DFT results

1. trigonal MgCdSe2 (space group P3m1), P_{Se} (next to 1 Cd and 3 Mg), x_P = 5.56%: GGA-PBEsol calculated max. energy gap near E_F 1.259 eV, calculated energy gap between occupied and unoccupied states 0.000 eV
2. CdTiPAs (space group R3m), under +1% of biaxial strain in the (0001) plane (on the ordered crystal's own axes): GGA-PBE calculated max. energy gap near E_F 0.663 eV, calculated energy gap between occupied and unoccupied states 0.663 eV
3. low cristobalite (silicon(IV) oxide), H_{i} (q = 0), 24-atom supercell: revPBE calculated max. energy gap near E_F 4.081 eV, calculated energy gap between occupied and unoccupied states 4.081 eV; vs experiment: undoped SiO2 (quartz, P3121): band gap = 9.0 eV (approximate)
4. GeSiC2 (space group P3m1), under -1% of biaxial strain in the (0001) plane: LDA calculated max. energy gap near E_F 1.607 eV, calculated energy gap between occupied and unoccupied states 1.607 eV
5. trigonal InGa3N4 (space group P3m1): r²SCAN calculated max. energy gap near E_F 1.063 eV, calculated energy gap between occupied and unoccupied states 1.063 eV; vs experiment: InGa3N4 (alloy, P63mc): band gap = 2.55 eV (film, 105 nm, 295 K, optical transmission)
6. orthorhombic CsRbO2 (space group Imm2), Rb_{i} (q = 0), 32-atom supercell: RPBE calculated max. energy gap near E_F 2.099 eV, calculated energy gap between occupied and unoccupied states 0.000 eV
7. cubic magnesium telluride (space group Fm-3m), V_{Te} (q = 0), 54-atom supercell: HSE calculated max. energy gap near E_F 1.146 eV, calculated energy gap between occupied and unoccupied states 0.061 eV; vs experiment: undoped MgTe (F-43m): band gap = 3.6 eV
8. trigonal W2S3Se (space group P3m1), As_{S} (site 2 of 3), substitution level 1/12: mBJ calculated max. energy gap near E_F 0.586 eV, calculated energy gap between occupied and unoccupied states 0.000 eV
9. hafnium(IV) oxide, 2D slab: LDA calculated max. energy gap near E_F 4.781 eV, calculated energy gap between occupied and unoccupied states 4.781 eV
10. thortveitite-type Mg2As2O7 (space group C2/m): HSE06+D3(BJ)-ATM calculated max. energy gap near E_F 5.083 eV, calculated energy gap between occupied and unoccupied states 5.083 eV
11. RbMg2AsSe (space group I-4m2), neutral Rb interstitial, under -1% of biaxial strain in the (001) plane (on the ordered crystal's own axes), 25-atom cell: HSE calculated max. energy gap near E_F 1.147 eV, calculated energy gap between occupied and unoccupied states 0.000 eV
12. cubic HfPtSi (space group F-43m): PBE0 calculated max. energy gap near E_F 2.341 eV, calculated energy gap between occupied and unoccupied states 2.341 eV
13. hexagonal AlTlS2 (space group P63/mmc): r²SCAN calculated max. energy gap near E_F 0.351 eV, calculated energy gap between occupied and unoccupied states 0.351 eV
14. monoclinic H2MnO2 (space group C2/m), Bi_{Mn}, substitution level 1/6: HSE calculated max. energy gap near E_F 1.295 eV, calculated energy gap between occupied and unoccupied states 1.256 eV, total magnetization of the cell 4 μ_B, highest spin magnetic moment among all atomic sites 4.612 μ_B
15. SnSi5C6 (space group Cm): PW91 calculated max. energy gap near E_F 2.004 eV, calculated energy gap between occupied and unoccupied states 2.004 eV
16. rhombohedral InAl3O6 (space group R3), V_{O} (q = 0) (4-fold site), 40-atom supercell: r²SCAN calculated max. energy gap near E_F 3.022 eV, calculated energy gap between occupied and unoccupied states 3.022 eV
17. trigonal Y3ScO6 (space group P3m1): HSEsol calculated max. energy gap near E_F 5.330 eV, calculated energy gap between occupied and unoccupied states 5.330 eV
18. cubic trigermanium tetranitride (space group I-43d), Li_{i} (q = 0), 28-atom supercell: GGA-PBE calculated max. energy gap near E_F 1.858 eV, calculated energy gap between occupied and unoccupied states 0.000 eV
19. tetragonal thallium indium selenide, V_{Se} (q = 0), 32-atom supercell: GGA-PBE calculated max. energy gap near E_F 0.752 eV, calculated energy gap between occupied and unoccupied states 0.752 eV; vs experiment: undoped TlInSe2 (I4/mcm): band gap = 1.22 eV (single crystal, 300 K, indirect)
20. matlockite-type PbFBr: HSE06@PBE calculated max. energy gap near E_F 3.427 eV, calculated energy gap between occupied and unoccupied states 3.427 eV
21. In2Ga2S3Se (space group P3m1), neutral Ga vacancy (site 1 of 2), under +1.5% of biaxial strain in the (0001) plane, 32-atom cell: PBE+D3(BJ) calculated max. energy gap near E_F 0.325 eV, calculated energy gap between occupied and unoccupied states 0.000 eV
22. trigonal BaSr2Ti3O9 (space group P-3m1): GGA-PBE calculated max. energy gap near E_F 1.814 eV, calculated energy gap between occupied and unoccupied states 1.814 eV
23. orthorhombic SiGe (space group Pmma), Si_{Ge} (q = 0), 32-atom supercell: HSE06@PBE calculated max. energy gap near E_F 0.915 eV, calculated energy gap between occupied and unoccupied states 0.915 eV; vs experiment: Si0.5Ge0.5 (alloy, amorphous): optical gap = 1.43 eV (film, hydrogenated a-Si,Ge:H, about 50 at.% Ge, magnetron sputtered, Tauc plot)
24. monoclinic Ga5AlAs6 (space group Cm): GGA-PBE calculated max. energy gap near E_F 0.384 eV, calculated energy gap between occupied and unoccupied states 0.384 eV